Experiment gives BP (F-43m) a formation enthalpy of -0.598 eV per atom (give or take 0.024, from β-rhombohedral boron and white phosphorus, at 298 K, by fluorine combustion calorimetry). At the r²SCAN+D4 level, zinc blende BP shows a ΔHf of -0.50 eV per atom.